Formula	Space group	Case	Theory	Remark	Result	measured
Heusler Co2MnSi	-	lattice parameters set to Co2MnGa values	DFT (PBEsol)	-	stiffness matrix element C12 156.2 GPa; stiffness matrix element C44 138.1 GPa; maximum site-projected spin moment 2.975 μ_B; Poisson's ratio from the Hill-averaged bulk and shear moduli 0.279; longitudinal wave velocity of the polycrystalline aggregate 6.789 km/s; transverse acoustic velocity vT in polycrystalline form 3.760 km/s	unstrained Co2MnSi (Heusler, Fm-3m): ordered moment = 3.57 μB (for Mn)
Ni	Fm-3m	-	DFT (PBE)	-	stiffness matrix element C12 158.8 GPa; stiffness matrix element C44 128.6 GPa; maximum site-projected spin moment 0.627 μ_B; Poisson's ratio from the Hill-averaged bulk and shear moduli 0.296; longitudinal wave velocity of the polycrystalline aggregate 5.989 km/s; transverse acoustic velocity vT in polycrystalline form 3.225 km/s	C12 = 154.9 GPa (single crystal, 300 K), C44 = 124.7 GPa (fcc), ordered moment = 0.6 μB (fcc, for Ni, 0 K, neutron diffraction), Poisson's ratio = 0.31 (fcc, 298 K), longitudinal speed of sound = 5600 m/s, or 5.6 km/s (298 K), transverse speed of sound = 3 km/s (polycrystal, 295 K)
bcc elemental iron	-	-	DFT (PBE)	-	stiffness matrix element C12 151.8 GPa; stiffness matrix element C44 102.2 GPa; maximum site-projected spin moment 2.248 μ_B; Poisson's ratio from the Hill-averaged bulk and shear moduli 0.310; longitudinal wave velocity of the polycrystalline aggregate 6.159 km/s; transverse acoustic velocity vT in polycrystalline form 3.230 km/s	C12 = 140 GPa (α, 298 K), C44 = 117 GPa (bcc), ordered moment = 2.18 μB (for Fe, spin moment, 3d plus 4s, neutron diffraction), Poisson's ratio = 0.29 (Armco iron), longitudinal speed of sound = 5920 m/s (acoustic wave velocities), transverse speed of sound = 3200 m/s
Co-Fe compound Co3Fe	Pm-3m	-	DFT (PBEsol)	-	stiffness matrix element C12 186.7 GPa; stiffness matrix element C44 148.7 GPa; maximum site-projected spin moment 2.484 μ_B; Poisson's ratio from the Hill-averaged bulk and shear moduli 0.308; longitudinal wave velocity of the polycrystalline aggregate 6.202 km/s; transverse acoustic velocity vT in polycrystalline form 3.269 km/s	-
gamma′-GaNi3	-	-	DFT (PBE)	-	stiffness matrix element C12 150.3 GPa; stiffness matrix element C44 112.6 GPa; maximum site-projected spin moment 0.275 μ_B; Poisson's ratio from the Hill-averaged bulk and shear moduli 0.313; longitudinal wave velocity of the polycrystalline aggregate 5.632 km/s; transverse acoustic velocity vT in polycrystalline form 2.939 km/s	C12 = 123.2 GPa (rectangular parallelepiped resonance), C44 = 107.5 GPa (rectangular parallelepiped resonance)
β-cobalt metal	-	-	DFT (PBE)	-	stiffness matrix element C12 164.9 GPa; stiffness matrix element C44 139.6 GPa; maximum site-projected spin moment 1.678 μ_B; Poisson's ratio from the Hill-averaged bulk and shear moduli 0.292; longitudinal wave velocity of the polycrystalline aggregate 6.113 km/s; transverse acoustic velocity vT in polycrystalline form 3.314 km/s	C12 = 160 GPa (298 K), C44 = 92 GPa (298 K), Poisson's ratio = 0.337 (β (fcc), 298 K); Co (P63/mmc): transverse speed of sound = 3000 m/s; Co (cubic close-packed (fcc), nanocrystalline, Fm-3m): ordered moment = 1.8 μB (film, 21.6 nm, for Co, 300 K, SQUID magnetometry); Co (hcp, P63/mmc): longitudinal speed of sound = 5798 m/s (polycrystal)
spinel tritin tetranitride	-	-	DFT (PBEsol)	doubtful	stiffness matrix element C12 133.1 GPa; Poisson's ratio from the Hill-averaged bulk and shear moduli 0.265; longitudinal wave velocity of the polycrystalline aggregate 6.448 km/s	-
L21 Fe2SnV	-	-	r2SCAN meta-GGA	not the ground state; doubtful	stiffness matrix element C12 133.1 GPa; stiffness matrix element C44 60.22 GPa; maximum site-projected spin moment 2.459 μ_B; Poisson's ratio from the Hill-averaged bulk and shear moduli 0.429	-
CoAl (cobalt monoaluminide)	Pm-3m	lattice parameters set to IrAl values	r2SCAN meta-GGA	-	stiffness matrix element C12 31.51 GPa; stiffness matrix element C44 90.72 GPa; maximum site-projected spin moment 0.631 μ_B; Poisson's ratio from the Hill-averaged bulk and shear moduli 0.089; longitudinal wave velocity of the polycrystalline aggregate 4.920 km/s; transverse acoustic velocity vT in polycrystalline form 3.304 km/s	-
B1 chromium(III) nitride	-	-	DFT (PBEsol)	not the ground state	stiffness matrix element C12 79.78 GPa; stiffness matrix element C44 62.90 GPa; maximum site-projected spin moment 1.931 μ_B; Poisson's ratio from the Hill-averaged bulk and shear moduli 0.289; longitudinal wave velocity of the polycrystalline aggregate 6.973 km/s; transverse acoustic velocity vT in polycrystalline form 3.800 km/s	ordered moment = 2.4 μB (for Cr, in the orthorhombic phase below the Néel point, by neutron diffraction); CrN (Fm-3m): Poisson's ratio = 0.22 (film)
Mn (elemental manganese)	Im-3m	-	DFT (PBE)	not the ground state	stiffness matrix element C12 241.8 GPa; stiffness matrix element C44 140.1 GPa; maximum site-projected spin moment 0.812 μ_B	Mn (α): ordered moment = 1.9 μB (for Mn, site I)
Ni-Au compound Ni3Au	Pm-3m	-	r2SCAN meta-GGA	-	stiffness matrix element C12 167.9 GPa; stiffness matrix element C44 95.77 GPa; maximum site-projected spin moment 0.670 μ_B; Poisson's ratio from the Hill-averaged bulk and shear moduli 0.340; longitudinal wave velocity of the polycrystalline aggregate 4.829 km/s; transverse acoustic velocity vT in polycrystalline form 2.380 km/s	-